compound	space group	system	method	remark	result	lab value
orthorhombic SrZrO3	Pnma, no. 62	(001) surface, film thickness 5.8 Å	HSE06@PBE	-	calculated lowest direct band-gap energy E_dir 4.856 eV	-
PbSnSSe	R3m, no. 160	neutral Se vacancy, 28-atom host supercell, chemical potentials taken from the elemental phases	PET-MAD-S 1.6 (machine-learned potential)	-	defect formation energy 2.09 eV	-
Hf2TaW2C5	C2/m	-	r2SCAN	-	volume 11.3 Å³/atom	-
γ-P3N5	-	-	optB88-vdW	doubtful	hole conductivity effective mass (directional harmonic mean) 1.051 mₑ	-
NiSi2	Fm-3m	-	PET-OMat-S (machine-learned potential)	-	volume 13.3 Å³/atom	volume 13.17 Å³/atom (diffraction)
Al6SbP2As3	P31m, no. 157	-	PBE	doubtful: it includes the strain energy of another functional's geometry	ΔHf -0.48 eV per atom	-
NaLiS2	C2/m	-	PBEsol	-	polycrystalline shear modulus in the Voigt-Reuss-Hill approximation 20.31 GPa; Young's modulus E in the Hill approximation 49.88 GPa; Hill-averaged Poisson ratio 0.228; aggregate compressional wave velocity VP 5.196 km/s; transverse wave speed cT in a polycrystalline solid 3.084 km/s	-
SnSi3	P2/m	-	HSE06@PBE	-	calculated lowest direct band-gap energy E_dir 0.801 eV	-
TiPdSi2	P21/m	(010) surface, 5.3 Å film	vdW-DF-cx	doubtful: it includes the strain energy of another functional's geometry	E_surf 1.76 J m⁻²	-
Hf4AgZnAlGa5	P-1, no. 2	-	PW91	-	average DOS within approximately ±0.4 eV of the Fermi level 0.508 states/eV per atom	-
BaSrHfZrO6	I-4, no. 82	(100) surface, film thickness 11.7 Å	PBEsol	-	E_vac − E_CBM 2.16 eV	-
CuI	P3m1, no. 156	-	LDA	-	calculated band gap Eg 1.42 eV	CuI (sphalerite, F-43m): band gap 2.95 eV (298 K, direct)
KCd4P3	R-3m, no. 166	ε_biaxial = -3%, strain plane (0001)	r²SCANh+D4	-	calculated maximum gap around the Fermi energy 0.929 eV; calculated HOMO-LUMO energy gap ΔEHL 0.929 eV	-
Li2TaSbO6	R3	neutral Sb vacancy, 40-atom cell	PBEsol	-	average outward displacement of the defect's nearest neighbors 0.238 Å; displacement d_max of the most displaced host atom 0.667 Å	-
FeCo3	P-6m2, no. 187	(11-20) surface, film thickness 7.4 Å	PBEsol	-	nearest-neighbor distance averaged over all atoms 2.367 Å; extent of the slab's atomic coordinates along the surface normal 6.142 Å; shortest interatomic distance 2.346 Å	-
BeZn2S3	P3m1	(11-20) surface, 3.7 Å film	r2SCAN	-	VBM depth below vacuum 6.64 eV	-
AlInGaAs3	P1	-	WC	-	effective mass of electrons 0.04 mₑ	-
Sc4O3S3	R32, no. 155	-	SevenNet-l3i5 (machine-learned potential)	-	bulk modulus B 101 GPa	-
Pb2SSe	P4/mmm, no. 123	neutral S vacancy, 32-atom host supercell, chemical potentials taken from the elemental phases	PBE	doubtful: it includes the strain energy of another functional's geometry	defect formation energy 2.02 eV	-
Cd3SSeTe	P3m1, no. 156	-	Stillinger-Weber (force field)	-	volume 28.6 Å³/atom	-
maldonite (Au2Bi)	-	neutral Au vacancy, supercell size: 24 atoms	WC	doubtful	average DOS within approximately ±0.4 eV of the Fermi level 0.289 states/eV per atom	-
tetragonal double perovskite Sr2GaSbO6	-	neutral O vacancy (4-fold site), 40-atom host supercell, chemical potentials taken from the elemental phases	r²SCAN+rVV10	-	defect formation energy 4.11 eV	-
B2NP	R3m, no. 160	(11-20) surface, film thickness 8.7 Å	r2SCAN	doubtful: it includes the strain energy of another functional's geometry	E_surf 0.44 J m⁻²	-
InAl2Sb3	Imm2, no. 44	(010) surface, film thickness 20.2 Å	PBE	-	VBM depth below vacuum 4.69 eV	-